compound & symmetry & case & expt. & functional & result \\
\hline
GaAlN2 & C2/m & on the lattice of ScAlN2 & Al0.5Ga0.5N (alloy, P63mc): electronic permittivity = 4.4 (film, in the basal plane, infrared ellipsometry) & r²SCAN & lowest zone-center optical phonon frequency (negative if imaginary) 112.6 1/cm; ⟨ε$_{∞}$⟩ 6.701; direction-averaged n(0) 2.589 \\
ordered CdS$_{0.5}$Se$_{0.5}$ & #115 & - & - & MACE-MPA-0 (machine-learned potential) & lowest zone-center optical phonon frequency (negative if imaginary) 43.15 1/cm \\
W$_{2}$MoReS$_{8}$ & #25 & - & - & PBE+D3(BJ) & lowest zone-center optical phonon frequency (negative if imaginary) 30.78 1/cm \\
TaAs & I41md & - & - & PBEsol & lowest zone-center optical phonon frequency (negative if imaginary) 118.0 1/cm \\
calcite-type ScBO$_{3}$ & #167 & - & - & CHGNet 0.3.0 (machine-learned potential) & lowest zone-center optical phonon frequency (negative if imaginary) 141.8 1/cm \\
MgCdSSe & Pmm2 & - & - & PBEsol & lowest zone-center optical phonon frequency (negative if imaginary) 61.84 1/cm; ⟨ε$_{∞}$⟩ 5.522 \\
beta-WC & - & biaxially strained by -1.5% in the (110) plane, cell otherwise fixed & - & MACE-MPA-0 (machine-learned potential) & lowest zone-center optical phonon frequency (negative if imaginary) 103.9 1/cm \\
MgTiO$_{3}$ & #8 & - & - & MACE-MPA-0 (machine-learned potential) & lowest zone-center optical phonon frequency (negative if imaginary) 20.77 1/cm \\
ordered Ge$_{0.2}$Si$_{0.8}$C & #156 & - & - & MACE-MPA-0 (machine-learned potential) & lowest zone-center optical phonon frequency (negative if imaginary) 122.5 1/cm \\
Ni3Cu3Sn2 & R-3m & - & - & MACE-MPA-0 (machine-learned potential) & lowest zone-center optical phonon frequency (negative if imaginary) 57.22 1/cm \\
Cd2HgSSe2 & I-4m2 & - & - & r²SCAN & lowest zone-center optical phonon frequency (negative if imaginary) 22.95 1/cm \\
SnPbS$_{2}$ & #123 & - & - & MACE-MPA-0 (machine-learned potential) & lowest zone-center optical phonon frequency (negative if imaginary) -102.8 1/cm \\